Computed values

When NiCO3 (R-3c) is measured, the ordered moment is 1.9 μB (for Ni, at 4.5 K, by neutron diffraction, on a powder). DFT-PBE gives gaspéite (NiCO$_3$) (spins alternating (10-10) planes) a maximum local spin moment of 1.578 μB and an energy with respect to the ferromagnetically initialized state of -19.46 meV per Ni atom.